r2SCAN meta-GGA predicts that ThVB4 (Cmmm) has a D(E) averaged from about 0.4 eV below to about 0.4 eV above E_F of 0.248 states/eV per atom.

DFT (PBEsol) gives skutterudite iron triantimonide (strained +3% in shear between [110] and [001]) a D(E) averaged from about 0.4 eV below to about 0.4 eV above E_F of 0.743 states/eV per atom, a spin polarization around the Fermi energy of -58.94 %, a maximum spin magnetic moment on a single atom of 0.920 Bohr magnetons, an energy difference ΔE with respect to the unstrained lattice of 2.359 meV atom⁻¹ and a shear stress component of 1.068 GPa.

DFT-LDA predicts that Co6HfZr2Si6 (C2/m) (uniaxial strain ∥ [100]: +1.5%) has a D(E) averaged from about 0.4 eV below to about 0.4 eV above E_F of 0.599 states/eV per atom, an energy difference ΔE with respect to the unstrained lattice of 2.594 meV atom⁻¹ and a uniaxial stress σ (positive in tension) of 4.378 GPa.

DFT (PBE) predicts that ordered Ta0.25Nb0.75N (Pmm2) has a D(E) averaged from about 0.4 eV below to about 0.4 eV above E_F of 0.509 states/eV per atom.

Experimentally, unstrained FeI2 (P-3m1) has an ordered moment of 3.7 μB (for Fe). DFT-LDA gives CdI2-type iron diiodide (-1.5% (0001) biaxial strain) a D(E) averaged from about 0.4 eV below to about 0.4 eV above E_F of 1.256 states/eV per atom and a maximum spin magnetic moment on a single atom of 3.225 Bohr magnetons.

r2SCAN+rVV10 predicts that TaMo3S6Se2 (Pm) (remark: doubtful) has a D(E) averaged from about 0.4 eV below to about 0.4 eV above E_F of 0.240 states/eV per atom.

DFT (PBEsol) gives TaNb7N8 (Pmm2) (+3% uniaxial strain along [010]) a D(E) averaged from about 0.4 eV below to about 0.4 eV above E_F of 0.191 states/eV per atom, an energy difference ΔE with respect to the unstrained lattice of 15.94 meV atom⁻¹ and a uniaxial stress σ (positive in tension) of 16.74 GPa.

TPSS predicts that ReAl6 (Cmcm) (+2.4% uniaxial strain along [100]) has a D(E) averaged from about 0.4 eV below to about 0.4 eV above E_F of 0.244 states/eV per atom.

rVV10 gives Mn2CoNi (Pmmm) (pressurized to 12 GPa) a D(E) averaged from about 0.4 eV below to about 0.4 eV above E_F of 1.276 states/eV per atom, a spin polarization around the Fermi energy of 0.63 % and a maximum spin magnetic moment on a single atom of 1.985 Bohr magnetons.

DFT (PBEsol) gives IrCo2 (P3m1) a D(E) averaged from about 0.4 eV below to about 0.4 eV above E_F of 1.155 states/eV per atom and a maximum spin magnetic moment on a single atom of 1.760 Bohr magnetons.

optB88-vdW gives Pd2NCl (P42) a D(E) averaged from about 0.4 eV below to about 0.4 eV above E_F of 0.549 states/eV per atom.

DFT (PBE) gives Nb4AlC3 (P63/mmc) a D(E) averaged from about 0.4 eV below to about 0.4 eV above E_F of 0.298 states/eV per atom.

r2SCAN meta-GGA gives AuAg12In3 (Pmmm) a D(E) averaged from about 0.4 eV below to about 0.4 eV above E_F of 0.281 states/eV per atom.

DFT (PBEsol) predicts that Fe9CoPtPd (Pm) (uniaxial strain ∥ [001]: -0.8%) has a D(E) averaged from about 0.4 eV below to about 0.4 eV above E_F of 0.847 states/eV per atom, a spin polarization around the Fermi energy of -43.82 %, a maximum spin magnetic moment on a single atom of 2.735 Bohr magnetons, an energy difference ΔE with respect to the unstrained lattice of 0.407 meV atom⁻¹ and a uniaxial stress σ (positive in tension) of -1.158 GPa.

DFT (PBE) predicts that WCrO4 (Cmmm) (remark: doubtful) has a D(E) averaged from about 0.4 eV below to about 0.4 eV above E_F of 0.193 states/eV per atom.

DFT (PBEsol) predicts that Zr4Co2In5 (P2/m) (-1.5% (001) biaxial strain) has a D(E) averaged from about 0.4 eV below to about 0.4 eV above E_F of 0.547 states/eV per atom, an energy difference ΔE with respect to the unstrained lattice of 5.372 meV atom⁻¹ and an average in-plane stress (tensile positive) of -2.802 GPa.

DFT-LDA gives Ti3MoSi2C6 (C2) (ε_biax = +2% in the (001) plane, all other strains zero) a D(E) averaged from about 0.4 eV below to about 0.4 eV above E_F of 0.479 states/eV per atom.

PBE+D3(BJ) gives AlTaTe4 (P-6m2) a D(E) averaged from about 0.4 eV below to about 0.4 eV above E_F of 0.666 states/eV per atom.

DFT (PBEsol) gives ordered Zr0.25Ti0.75GeSi (C2) (uniaxial strain ∥ [001]: -1%) a D(E) averaged from about 0.4 eV below to about 0.4 eV above E_F of 0.351 states/eV per atom, an energy difference ΔE with respect to the unstrained lattice of 1.594 meV atom⁻¹ and a uniaxial stress σ (positive in tension) of -3.334 GPa.

r2SCAN+rVV10 gives ordered MoSe0.75Te1.25 (Pm) (pressurized to 2 GPa) (remark: doubtful: the average over energy may be far from the value at the Fermi level itself, and can even change the other way) a D(E) averaged from about 0.4 eV below to about 0.4 eV above E_F of 0.293 states/eV per atom.

DFT (PBEsol) predicts that NbV3O8 (Pmmm) (+3% shear strain between [100] and [010]) has a D(E) averaged from about 0.4 eV below to about 0.4 eV above E_F of 0.546 states/eV per atom, a spin polarization around the Fermi energy of 79.22 %, a maximum spin magnetic moment on a single atom of 1.009 Bohr magnetons, an energy difference ΔE with respect to the unstrained lattice of 3.207 meV atom⁻¹ and a shear stress component of 3.334 GPa.

PBE+D3(BJ) predicts that C5Si7 (P3m1) (at 4.5 GPa) (remark: doubtful: the k-mesh, or the interpolation on it, may be too coarse) has a D(E) averaged from about 0.4 eV below to about 0.4 eV above E_F of 0.208 states/eV per atom.

DFT (PBE) predicts that ordered Hf0.5Zr0.5As2 (Pmn21) (ε_biax = +3% in the (100) plane, all other strains zero) has a D(E) averaged from about 0.4 eV below to about 0.4 eV above E_F of 0.174 states/eV per atom.

DFT (PBEsol) predicts that HfTi5N6 (P-6m2) has a D(E) averaged from about 0.4 eV below to about 0.4 eV above E_F of 0.358 states/eV per atom.

LAK gives ZrNbN2 (P3m1) a D(E) averaged from about 0.4 eV below to about 0.4 eV above E_F of 0.391 states/eV per atom.

BLYP gives Ti3NbSi8 (Amm2) a D(E) averaged from about 0.4 eV below to about 0.4 eV above E_F of 0.393 states/eV per atom.

DFT-LDA predicts that ZrNi4As2 (P42/mnm) has a D(E) averaged from about 0.4 eV below to about 0.4 eV above E_F of 0.722 states/eV per atom.

GFN1-xTB (tight binding) gives Mo3VSe8 (Pmm2) (+1.5% shear strain between [001] and [010]) (remark: doubtful: it relaxed to a cell whose proportions differ from the given one's by over 8%) a D(E) averaged from about 0.4 eV below to about 0.4 eV above E_F of 0.528 states/eV per atom, an energy difference ΔE with respect to the unstrained lattice of -0.050 meV atom⁻¹ and a shear stress component of -0.022 GPa.

WC gives Zr2Ti4NbN7 (R-3m) (+1% (0001) biaxial strain) a D(E) averaged from about 0.4 eV below to about 0.4 eV above E_F of 0.410 states/eV per atom.

rev-vdW-DF2 gives ordered SnS0.25Se0.25Te1.5 (P3m1) (keeping the Mo4SSeTe6 lattice) a D(E) averaged from about 0.4 eV below to about 0.4 eV above E_F of 0.614 states/eV per atom.

DFT (PBEsol) gives SnReO5 (Amm2) (remark: doubtful) a D(E) averaged from about 0.4 eV below to about 0.4 eV above E_F of 0.334 states/eV per atom and a spin polarization around the Fermi energy of 28.23 %.

DFT (PBEsol) predicts that Sn (Pm-3m) (remark: doubtful) has a D(E) averaged from about 0.4 eV below to about 0.4 eV above E_F of 0.554 states/eV per atom.